Simulation summary

MoReSe4, sheet, +1.6% uniaxial strain in its plane, at right angles to a shortest lattice vector by DFT (PBEsol) → work function 4.44 eV
trigonal CoZnTe2 (space group P3m1, trigonal) by DFT (PBE) → formation energy -0.08 eV per atom
hexagonal MoSeTe (space group P-6m2, hexagonal), -3% isotropic strain within the (0001) plane by B3LYP → calculated band gap 1.18 eV
SnSb2O6 (space group R3) by DFT (PBEsol) → calculated smallest direct gap 2.001 eV
Sr2ZrRuO6 (space group Amm2), at 2 GPa by PET-OMat-S (machine-learned potential) (remark: doubtful) → volume 13.4 Å³ per atom
monoclinic magnesium metasilicate (space group Cm, monoclinic) by DFT (PBEsol) (remark: without LO-TO splitting) → highest zone-center phonon 950 cm⁻¹; vs observed: MgSiO3 (R-3): highest zone-centre phonon = 802 cm⁻¹ (powder, 293 K, Raman spectroscopy)
ordered W0.5Mo0.5Se2, sheet, uniaxial strain of +2.4% in the sheet plane, transverse to the shortest primitive vector by hybrid DFT (HSE06) → calculated smallest direct gap 1.983 eV
tetragonal Ca4RuMnO8 (space group P4/mmm, tetragonal) by PBE+U → lattice constant a 3.799 Å, lattice constant c 12.09 Å
trigonal ordered Mg0.5Cd0.5S0.5Se0.5 (space group P3m1, trigonal) by DFT (PBE) (remark: without LO-TO splitting) → highest zone-center phonon 292 cm⁻¹
rhombohedral boron subphosphide (space group R-3m, rhombohedral), +0.5% uniaxial strain parallel to [0001] by DFT (PBE) → calculated band gap 2.49 eV; vs observed: unstrained B6P (rhombohedral, R-3m): band gap = 3.4 eV (298 K, indirect)
CuBr-IV (space group P4/nmm), +1.5% biaxial strain in the (001) plane by PBE+D3(BJ) (remark: doubtful: the cell may not be fully relaxed) → lattice constant c 5.672 Å, density 5.657 g/cm³, mean distance to the nearest neighbour 2.509 Å, shortest distance from Cu to its first shell of neighbours 2.509 Å, strain normal to the (001) plane -1.196 %; vs observed: unstrained CuBr (zincblende, F-43m): density = 5.169 g/cm³ (single crystal, 300 K, X-ray density)
Si3Sn (space group P-4m2) by GFN1-xTB (tight binding) → shear modulus (Hill average) 32.25 GPa, Young's modulus (Hill average) 85.32 GPa, elastic constant C11 126.4 GPa, elastic constant C12 46.11 GPa, elastic constant C13 65.28 GPa, elastic constant C33 117.2 GPa
cubic Zr3CrN4 (space group Pm-3m, cubic) by DFT (PBE) → density of states within about 0.2 eV of the Fermi level 0.317 states/eV per atom, spin polarisation near the Fermi level 12.37 %, largest spin moment on one atom 3.417 μB
hexagonal TaNbVN3 (space group P-6m2, hexagonal), P-6m2 ordering, 14% unlike pairs by PET-OMat-S (machine-learned potential) → shear modulus (Hill average) 211.8 GPa, Young's modulus (Hill average) 520.4 GPa, highest zone-centre vibration of the computed cell 644.1 cm⁻¹, energy relative to the P3m1 order 0.923 meV/atom, Poisson's ratio (Hill average) 0.229, longitudinal speed of sound in a polycrystal 7.806 km/s
CoNi7Al8 (space group Pmmm) by MACE-MPA-0 (machine-learned potential) → shear modulus (Hill average) 74.29 GPa, Young's modulus (Hill average) 194.9 GPa, Poisson's ratio (Hill average) 0.312, longitudinal speed of sound in a polycrystal 6.757 km/s, transverse speed of sound in a polycrystal 3.533 km/s, elastic Debye temperature 514.6 K
CoNi2CuAl4 (space group Pmmm) by DFT-LDA → density of states within about 0.2 eV of the Fermi level 0.461 states/eV per atom
RhCo11 (space group Pmm2), at 10 GPa by DFT-LDA → calculated band gap 0.00 eV
BaSrZr2O6 (space group Amm2) by DFT (PBE) → hole mass (harmonic mean over directions) 1.315 m_e
Cu2Ta2O7 (space group C2) by rSCAN → largest spin moment on one atom 0.658 μB
hexagonal Na3Li3MnO4 (space group P63mc, hexagonal) by DFT (r2SCAN) → largest spin moment on one atom 4.330 μB
orthorhombic ordered W0.25Mo0.75Te2 (space group Pmm2, orthorhombic) by HSE06@PBE → calculated band gap 1.15 eV
trigonal Al3PAs2 (space group P3m1, trigonal) by hybrid DFT (HSE06) → calculated smallest direct gap 2.861 eV
Sc6Co2In (space group Immm) by DFT (PBE) → lattice constant a 8.839 Å, lattice constant b 8.885 Å, lattice constant c 9.348 Å
tetragonal ordered Ga0.2Al0.8P (space group I-4m2, tetragonal), +0.5% isotropic strain within the (001) plane by DFT (PBE) → static dielectric constant 10.9
Co4HfZrSi4 (space group Cmmm) by PET-OMat-S (machine-learned potential) → shear modulus (Hill average) 99.05 GPa, Young's modulus (Hill average) 251.1 GPa, Poisson's ratio (Hill average) 0.267, longitudinal speed of sound in a polycrystal 6.397 km/s, transverse speed of sound in a polycrystal 3.605 km/s, elastic Debye temperature 501.9 K
rhombohedral CaHfO2F2 (space group R3m, rhombohedral) by SevenNet-l3i5 (machine-learned potential) → bulk modulus 125 GPa
rhombohedral AgCrTe2 (space group R3m, rhombohedral), +3% isotropic strain within the (0001) plane by DFT (PBE) → magnetic moment 0.75 μB per atom
aluminum by PBE+D3 → density of states within about 0.2 eV of the Fermi level 0.387 states/eV per atom, mean Fermi velocity 14.93 10⁵ m/s, shear modulus (Hill average) 36.34 GPa, Young's modulus (Hill average) 95.27 GPa, elastic constant C11 125.0 GPa, elastic constant C12 63.38 GPa; vs observed: shear modulus = 26 GPa (fcc), Young's modulus = 69 GPa (293 K), C11 = 108.2 GPa (fcc, single crystal, 298 K), C12 = 62.2 GPa (single crystal, 293 K, isothermal)
hexagonal Hf3Sb2S3 (space group P-62m, hexagonal) by PET-OMAD-S (machine-learned potential) → volume 22.2 Å³ per atom
tetragonal chromium mononitride (space group I4/mmm, tetragonal), at 2.5 gigapascals by hybrid DFT (HSE06) → magnetic moment 0.00 μB per atom
trigonal ordered Hg0.5Zn0.5S (space group P3m1, trigonal), at 1 gigapascals by DFT (PBEsol) → volume 21.9 Å³ per atom
ScPb2SbS6 (space group Fm-3m) by DFT (PBEsol) → volume 23.3 Å³ per atom